First-principles data

compound	space group	system	functional	atomic volume [Å^3/atom]	measured
rutile stannic oxide	-	-	PBEsol	12	volume 11.91 Å³/atom (diffraction)
MoZrN$_{2}$	P-6m2	+1.5% biaxial strain in the (0001) plane	MACE-MPA-0 (machine-learned potential)	11	-
SrSiP	R3	-	AM05	23	-
zinc blende gallium bismide	-	+0.5% uniaxial strain along [110]	PBEsol+SOC	32	-
Ga$_{3}$AlSc$_{2}$P$_{6}$	Cm	at 1.5 GPa	PBE	18	-
rock salt cadmium(II) selenide	-	-	PET-OMat-S (machine-learned potential)	24	CdSe (P63mc): volume 28.05 Å³/atom (diffraction)
Nb$_{2}$CN	P4/nmm	+3% uniaxial strain along [001]	PBE	11	-
TiCa$_{2}$GeP$_{4}$	I-4	-	PBEsol	22	-
ScGa$_{2}$InN$_{4}$	P-42m	-2% uniaxial strain along [100]	GFN1-xTB (tight binding)	12	-
AuGa2	Fm-3m	-	PBEsol	19	volume 18.57 Å³/atom (diffraction)
Sn$_{2}$SiGeS$_{8}$	Imm2	-	PBEsol	21	-
niobium monoarsenide (NbAs)	I4$_{1}$md	-2% biaxial strain in the (110) plane	PW91	17	unstrained NbAs (I41md): volume 17.39 Å³/atom (diffraction)
Pb$_{2}$GeSiO$_{8}$	Cmm2	-	PET-MAD-S 1.6 (machine-learned potential)	11	-
CdMgSe$_{2}$	P3m1	-	r²SCAN	28	-
cubic cesium lead trifluoride	Pm-3m	-	PET-OMAD-S+D3(BJ) (machine-learned potential)	22	volume 21.77 Å³/atom (diffraction)
AlWTa	P-6m2	-	rev-vdW-DF2	17	-